{"compound": "C1 Co1 Fe1 Si2 Y2", "space_group": "Cm, No. 8", "method": "HLE17", "density of states within about 0.2 eV of the Fermi energy [states/eV per atom]": 0.563}
{"compound": "magnesium aluminate spinel", "space_group": "Fd-3m, No. 227", "method": "r2SCAN+D3(BJ)", "V/N [A^3/atom]": 9.3, "experiment": "volume 9.45 Å³/atom (diffraction)"}